Calculated properties

tetragonal MgSO4 (magnesium sulfate) (I-4) by r²SCAN (remark: without LO-TO splitting) → highest optical phonon frequency at Γ 1126 cm-1; vs expt.: MgSO4 (Pnma): highest zone-centre phonon 1256 cm⁻¹ (powder, Raman spectroscopy)
LaCN2F (Cmcm) by r²SCAN → static dielectric constant ε0 14.4
triclinic lithium tantalum niobium oxide Li2TaNbO6 (P1) by PBEsol → mean atomic volume 12.3 A^3/atom
tetragonal Mg3Sc4Al intermetallic (P4/mmm) by mBEEF → E_form -0.17 eV atom⁻¹
tetragonal CuIn3P2Te2 (P-4m2) by MS2 → mean atomic volume 27.5 A^3/atom
orthorhombic Cl3Cs2FH2 (Fmm2) by ωB97X → theoretical direct gap Eg,dir 10.45 eV
CdIn2GeAs4 (I-42m) by PBEsol → frequency of the lowest Γ-point optical mode (negative values denote imaginary frequencies) 44.96 cm-1, average κL at 300 K 9.134 W/(m·K), κL perpendicular to c at 300 K 9.277 W/(m·K), c-axis lattice thermal conductivity at 300 K 8.848 W/(m·K), direction-averaged lattice contribution to the thermal conductivity at 300 K with every element isotopically pure 9.213 W/(m·K)
tetragonal Ca2LiPSe (P4/mmm) by PBEsol → theoretical Eg 1.18 eV
tetragonal calcium scandium oxide Ca3Sc2O7 (I4/mmm) by MACE-MPA-0 (machine-learned potential) → mean atomic volume 13.9 A^3/atom
tetragonal Ga5P4Sb (I-4) by PBEsol (remark: without LO-TO splitting) → highest optical phonon frequency at Γ 375 cm-1
CrCo5 (P4/mmm) by PBEsol → DOS within ~0.2 eV of EF 1.319 states/eV per atom, near-EF spin polarization -34.09 %, VRH shear modulus G 122.4 GPa, Young's modulus (Voigt–Reuss–Hill average) 311.1 GPa, second-order elastic constant C11 428.5 GPa, second-order elastic constant C12 74.03 GPa
HfNbPtSe6 (P3m1) by rVV10 → E_form -0.78 eV atom⁻¹
CrRh2Sn (I4/mmm), +2% uniaxial strain along [110] by PBEsol → DOS within ~0.4 eV of EF 0.598 states/eV per atom, highest Γ-point phonon frequency of the simulation cell 248.2 cm-1, largest atomic spin magnetic moment 2.763 Bohr magnetons, E(ε) − E(0) 4.505 meV per atom, uniaxial stress (tension positive) 4.478 GPa
rhombohedral ruthenium nickel germanide RuNi2Ge4 (R-3m) by vdW-DF2 → DOS within ~0.2 eV of EF 0.508 states/eV per atom
hexagonal HfAg5 intermetallic (P-62m) by WC → theoretical Eg 0.00 eV
rhombohedral vanadium iron aluminum silicide VFe4AlSi2 (R-3m), under biaxial strain of -2.25% in the (10-10) plane, other dimensions fixed by HISS → theoretical direct gap Eg,dir 2.266 eV, E(ε) − E(0) 25.16 meV per atom, average in-plane stress (tensile positive) -18.39 GPa